Simulation summary

[DFT (LDA)] zinc-blende boron monophosphide (110) surface (F-43m, No. 216), 9.6 Å thick layer: electron affinity = 5.3 eV
[HSE06@PBE] GaAl2PAs2 (I-4m2), (100) surface, 8.0 Å film: electron affinity = 3.9 eV
[WC] Sc2F3Br3, Te substituting for Br in a sheet, 1 in 12 (remark: doubtful): electron affinity = 4.8 eV
[DFT-r2SCAN] rhombohedral InSbSeTe₂ (R3m, No. 160), freestanding sheet, thickness 1 layer (remark: doubtful): electron affinity = 4.2 eV
[DFT (LDA)] orthorhombic CaI₂ (calcium diiodide) (Pnnm, No. 58), (001)-oriented surface, 9.1 Å thick layer: electron affinity = 2.7 eV
[HSE06@PBE] GaSb (gallium(III) antimonide), (110)-oriented slab, ~9 Å thick, outermost Sb replaced by As: electron affinity = 3.8 eV
[DFT-PBEsol] CdSnO3 (C2/m), (001) surface, 7.2 Å film: electron affinity = 6.5 eV
[DFT-r2SCAN] Sc4AlN5 (Immm), (010) surface, 4.4 Å film: electron affinity = 2.4 eV
[DFT-r2SCAN] rhombohedral Ti₂O₃ (dititanium trioxide) (R-3c, No. 167), (0001)-oriented surface, 6.9 Å thick layer: electron affinity = 3.3 eV
[DFT (LDA)] monoclinic S₂Se₄Sn₃ (Cm, No. 8), freestanding sheet, 2 layers thick (remark: doubtful): electron affinity = 5.3 eV
[HSE06@PBE] rhombohedral BiRh₂SbZr₂ (11-20) surface (R3m, No. 160), 9.0 Å thick layer: electron affinity = 3.5 eV
[DFT-PBE] Cd2Mn3Te5 (R3m), (11-20) surface, 9.0 Å film (remark: not the ground state): electron affinity = 4.4 eV
[DFT-PBEsol] tetragonal zinc diphosphide (001) surface, 9.2 Å thick layer: electron affinity = 3.7 eV
[optB88-vdW] chalcopyrite zinc tin diarsenide (110) surface, 4.1 Å thick layer: electron affinity = 4.2 eV
[DFT (LDA)] rhombohedral germanium(II) selenide (11-20) surface, 3.9 Å thick layer: electron affinity = 4.2 eV [expt.: GeSe (Pnma): electron affinity = 4.27 eV (ionisation energy less the band gap)]
[DFT-r2SCAN] ordered GaSe₀.₅Te₀.₅, freestanding sheet (remark: doubtful): electron affinity = 4.0 eV